Computed values

antiperovskite Mg3AsN by r²SCAN => V/N 14.9 Å³ per atom
tetragonal Ti2Si (I4/mmm, no. 139) by r²SCAN => V/N 15.4 Å³ per atom
ThAl4C4 (I4/m) by r²SCAN => V/N 12.5 Å³ per atom
orthorhombic RbSbB2O6 (Pmn2_1, no. 31) by HSE => V/N 13.5 Å³ per atom [experimental value: RbSbB2O6 (Cc): volume 12.67 Å³/atom (293 K, diffraction)]
tetragonal Sc5Pt4Hg (P4/mmm, no. 123) by r²SCAN => V/N 18.4 Å³ per atom
orthorhombic Na2Ga2GeS6 (Fdd2, no. 43) by r²SCAN => V/N 23.7 Å³ per atom [experimental value: volume 23.31 Å³/atom (293 K, diffraction)]
Rb4TiO4 (P-1) by r²SCAN => V/N 21.4 Å³ per atom
orthorhombic GdVO3 by r²SCAN => V/N 11.4 Å³ per atom